First-principles data

monoclinic TlNaSb2Se4 (C2/m), under uniaxial strain of +1% in the [001] direction
functional: DFT (PBEsol)
lattice constant a: 14.44 Å
lattice constant b: 4.119 Å
lattice constant c: 7.281 Å
density: 6.135 g/cm³
mean distance to the nearest neighbour: 2.860 Å
shortest distance from Na to its first shell of neighbours: 3.016 Å

YSc4In3N8 (Pm), +1% biaxial strain in the (001) plane
functional: DFT (PBEsol)
lattice constant a: 5.687 Å
lattice constant b: 3.290 Å
lattice constant c: 10.67 Å
density: 6.120 g/cm³
mean distance to the nearest neighbour: 2.267 Å
shortest distance from In to its first shell of neighbours: 2.290 Å

tetragonal ScAgP2O7 (I-4m2), external pressure of 2.5 GPa
functional: DFT (PBEsol)
lattice constant a: 3.304 Å
lattice constant c: 20.63 Å
density: 4.819 g/cm³
mean distance to the nearest neighbour: 1.779 Å
mean distance from the P site to its 6 nearest neighbours: 1.745 Å

rhombohedral CdZnCa4Li2 (R-3m), +1.5% (0001) biaxial strain
functional: DFT (PBEsol)
lattice constant a: 5.411 Å
lattice constant c: 25.92 Å
density: 2.667 g/cm³
mean distance to the nearest neighbour: 3.223 Å
shortest distance from Ca to its first shell of neighbours: 3.165 Å
longest distance from Ca to its first shell of neighbours: 3.792 Å

trigonal Hg3S2Se (P3m1), external pressure of 3 GPa
functional: DFT (PBEsol)
lattice constant a: 4.154 Å
lattice constant c: 10.21 Å
density: 8.109 g/cm³
mean distance to the nearest neighbour: 2.526 Å
mean distance from the Hg site to its 4 nearest neighbours: 2.548 Å

trigonal In2NAs (P3m1), -0.5% (0001) biaxial strain
functional: DFT (PBEsol)
lattice constant a: 3.846 Å
lattice constant c: 6.602 Å
density: 6.255 g/cm³
mean distance to the nearest neighbour: 2.289 Å
shortest distance from In to its first shell of neighbours: 2.163 Å
longest distance from In to its first shell of neighbours: 2.287 Å

rhombohedral Al2SeS (R3m), R3m atomic arrangement with 0% mixed pairs
functional: PBE+D3(BJ)
lattice constant a: 3.637 Å
lattice constant c: 47.93 Å
density: 2.994 g/cm³
mean distance to the nearest neighbour: 2.382 Å

monoclinic TiZrSiGe (Pm), under uniaxial strain of +1.6% in the [010] direction
functional: DFT (PBEsol)
lattice constant a: 5.185 Å
lattice constant b: 3.784 Å
lattice constant c: 13.51 Å
density: 6.008 g/cm³
mean distance to the nearest neighbour: 2.571 Å
shortest distance from Ti to its first shell of neighbours: 2.574 Å

rhombohedral HfMg2SiO6 (R3), under uniaxial strain of +2.4% in the [0001] direction
functional: DFT (PBE)
lattice constant a: 5.074 Å
lattice constant c: 14.00 Å
density: 5.604 g/cm³
mean distance to the nearest neighbour: 1.902 Å
shortest distance from O to its first shell of neighbours: 1.790 Å
longest distance from O to its first shell of neighbours: 2.192 Å

titanium dioxide-II, -2% (100) biaxial strain
functional: DFT-LDA
lattice constant a: 4.607 Å
lattice constant b: 5.337 Å
lattice constant c: 4.756 Å
density: 4.536 g/cm³
mean distance to the nearest neighbour: 1.855 Å
shortest distance from O to its first shell of neighbours: 1.855 Å
expt.: TiO2 (Pbcn): a = 4.531, b = 5.501, c = 4.906 Å (powder, on the paper's own axes); unstrained TiO2 (srilankite, Pbcn): density 4.37 g/cm³

tetragonal PbLiN (P42/mmc), external pressure of 4.5 GPa
functional: DFT (PBE)
lattice constant a: 3.759 Å
lattice constant c: 6.872 Å
density: 7.805 g/cm³
mean distance to the nearest neighbour: 2.102 Å
shortest distance from Pb to its first shell of neighbours: 2.546 Å
longest distance from Pb to its first shell of neighbours: 2.546 Å

BiInSb2Te6 (R3m)
functional: PBE+D3(BJ)
lattice constant a: 4.304 Å
lattice constant c: 59.24 Å
density: 6.987 g/cm³
mean distance to the nearest neighbour: 3.023 Å
shortest distance from Bi to its first shell of neighbours: 3.053 Å
longest distance from Bi to its first shell of neighbours: 3.248 Å

hexagonal AlTa8TiC6 (P-6m2)
functional: DFT (PBEsol)
lattice constant a: 3.103 Å
lattice constant c: 24.51 Å
density: 12.95 g/cm³
mean distance to the nearest neighbour: 2.274 Å
shortest distance from C to its first shell of neighbours: 2.156 Å
longest distance from C to its first shell of neighbours: 2.231 Å

monoclinic W2GaCuO8 (P2), -4.5% (001) biaxial strain
functional: DFT (PBE)
lattice constant a: 4.458 Å
lattice constant b: 5.471 Å
lattice constant c: 5.186 Å
density: 8.257 g/cm³
mean distance to the nearest neighbour: 1.884 Å
shortest distance from O to its first shell of neighbours: 1.815 Å

orthorhombic TaTi3Si4 (Pmmm), under uniaxial strain of -3.6% in the [001] direction
functional: DFT (PBEsol)
lattice constant a: 3.617 Å
lattice constant b: 4.384 Å
lattice constant c: 7.283 Å
density: 6.282 g/cm³
mean distance to the nearest neighbour: 2.558 Å
shortest distance from Ta to its first shell of neighbours: 2.595 Å

rhombohedral InGaO3 (R3c), +1.5% (0001) biaxial strain
functional: DFT (PBE)
lattice constant a: 5.410 Å
lattice constant c: 13.88 Å
density: 6.585 g/cm³
mean distance to the nearest neighbour: 2.015 Å
shortest distance from Ga to its first shell of neighbours: 1.978 Å
longest distance from Ga to its first shell of neighbours: 2.168 Å

monoclinic tungsten disulfide (P21/c)
functional: DFT (PBEsol)
lattice constant a: 6.098 Å
lattice constant b: 5.967 Å
lattice constant c: 6.183 Å
density: 8.184 g/cm³
mean distance to the nearest neighbour: 2.352 Å
β of the conventional cell: 116.6 °
expt.: WS2 (tungstenite, hexagonal, P63/mmc): density 7.5 g/cm³ (283 K)

hexagonal Ga2SeS (P63mc), +0.75% (0001) biaxial strain
functional: PBE+D3(BJ)
lattice constant a: 3.707 Å
lattice constant c: 15.62 Å
density: 4.475 g/cm³
mean distance to the nearest neighbour: 2.415 Å
shortest distance from Se to its first shell of neighbours: 2.456 Å
longest distance from Se to its first shell of neighbours: 2.456 Å

tetragonal CuNaO (I4/mmm), -2.4% (001) biaxial strain
functional: DFT (PBE)
lattice constant a: 8.677 Å
lattice constant c: 4.822 Å
density: 3.752 g/cm³
mean distance to the nearest neighbour: 1.999 Å
shortest distance from Na to its first shell of neighbours: 2.331 Å
longest distance from Na to its first shell of neighbours: 2.420 Å
expt.: unstrained CuNaO (I4/mmm): a = 8.861, c = 4.666 Å (diffraction)

HfSnS4 (Cmmm), +1% biaxial strain in the (001) plane
functional: DFT (PBE)
lattice constant a: 8.644 Å
lattice constant b: 8.799 Å
lattice constant c: 3.736 Å
density: 4.972 g/cm³
mean distance to the nearest neighbour: 2.522 Å
shortest distance from Hf to its first shell of neighbours: 2.512 Å

CuNi3Sn2Bi (Cm), +2% uniaxial strain along [001]
functional: DFT (PBEsol)
lattice constant a: 11.80 Å
lattice constant b: 3.966 Å
lattice constant c: 5.329 Å
density: 9.649 g/cm³
mean distance to the nearest neighbour: 2.531 Å
shortest distance from Bi to its first shell of neighbours: 2.571 Å

monoclinic ScGaO3 (Cm)
functional: DFT (PBEsol)
lattice constant a: 11.78 Å
lattice constant b: 3.090 Å
lattice constant c: 6.418 Å
density: 4.829 g/cm³
mean distance to the nearest neighbour: 1.944 Å
β of the conventional cell: 106.7 °

hexagonal NbTaC2 (P-6m2)
functional: DFT (PBE)
lattice constant a: 3.712 Å
lattice constant c: 4.426 Å
density: 9.364 g/cm³
mean distance to the nearest neighbour: 2.143 Å

V3Mn3Ga2N2 (P-4m2), -1.5% biaxial strain in the (110) plane
functional: DFT (PBE)
lattice constant a: 3.875 Å
lattice constant c: 7.610 Å
density: 7.050 g/cm³
mean distance to the nearest neighbour: 2.066 Å
shortest distance from Ga to its first shell of neighbours: 2.653 Å
longest distance from Ga to its first shell of neighbours: 2.780 Å